DFT results

With r²SCAN+D3(BJ)-ATM, we obtain for Mg2CdTe3 [Cc, #9] a calculated band gap of 2.45 eV.
With PBEsol, we obtain for Mg6S4TeSe [P1] a calculated band gap of 2.39 eV.
With HISS, we obtain for a (010)-oriented surface of BaAg2GeS4 [I222, #23] (10.3 Å film) a calculated band gap of 2.65 eV. In experiments on bulk BaAg2GeS4 (I-42m), the band gap is 2.02 eV (powder, UV-Vis-NIR diffuse reflectance).
Calculations on a (11-20)-oriented surface of Sr3Ca5 [R-3m, #166] (10.0 Å film) with r2SCAN yield a calculated band gap of 0.00 eV.
Calculations on a (10-10)-oriented film of AuGa (about 10 Å thick) with HSEsol+SOC yield a calculated band gap of 0.00 eV.
With HSE06, we obtain for a (110)-oriented surface of V3Mo2Ru [P4/mmm, #123] (4.3 Å film) a calculated band gap of 0.00 eV.
Calculations on HfTa2MoC3 [R3m, #160] with HSE06 yield a calculated band gap of 0.00 eV.
Calculations on a (100)-oriented surface of LaIrRhSb2 [P4/nmm, #129] (6.8 Å film) with PBEsol yield a calculated band gap of 0.00 eV.
Calculations on Nb8Fe [Fmmm] with PBEsol yield a calculated band gap of 0.00 eV.
With r²SCAN+SOC, we obtain for Cd4HgSeTe4 [Imm2, #44] a calculated band gap of 0.41 eV.
With HSE06, we obtain for the (010) surface of RuCo4Ni [Amm2] (5.0 Å film) a calculated band gap of 0.00 eV.
Calculations on a (311)-oriented surface of Pt3Al [Pm-3m, #221] (7.0 Å film) with MS1 yield a calculated band gap of 0.00 eV.
With HSE06, we obtain for a (110)-oriented surface of NiSn6Bi [C2/m, #12] (3.4 Å film) a calculated band gap of 0.00 eV.
Calculations on the (10-11) surface of alpha-B [R-3m] (8.0 Å film) with LDA yield a calculated band gap of 0.00 eV. In experiments on bulk B (phase not stated), the band gap is 1.5 eV (0 K).
Calculations on a (100)-oriented surface of PdAuSn6Sb2 [C2, #5] (17.4 Å film) with PBEsol yield a calculated band gap of 0.00 eV.
Calculations on a (100)-oriented surface of PdAu4Ag3 [I4/mmm, #139] (4.0 Å film) with HSE12s yield a calculated band gap of 0.00 eV.
Calculations on In3Se4 [Fd-3m, #227] with HSE06 yield a calculated band gap of 0.00 eV. Experiment gives In3Se4 (phase not stated) an optical gap of 0.55 eV (approximate, self-doped n-type).
With HSE12, we obtain for the (110) surface of RhPdZnGa [P4mm] (8.6 Å film) a calculated band gap of 0.00 eV.
Calculations on SrPt2Ge [P6_3/mmc, #194] with WC yield a calculated band gap of 0.00 eV.
With HSE06, we obtain for TaNbAs2Se2 [C2/c] a calculated band gap of 0.00 eV.
Calculations on a (101)-oriented surface of Ta3B2 [P4/mbm, #127] (8.7 Å film) with HSE06 yield a calculated band gap of 0.00 eV.
Calculations on Ru4RhPt3 [P4mm, #99] with PBEsol yield a calculated band gap of 0.00 eV.
With HSE06, we obtain for a (010)-oriented surface of HgZnTe2 [Pna2_1, #33] (8.9 Å film) a calculated band gap of 2.10 eV.
With r2SCAN, we obtain for a (100)-oriented film of FeIr2Pt (about 8 Å thick) a calculated band gap of 0.00 eV.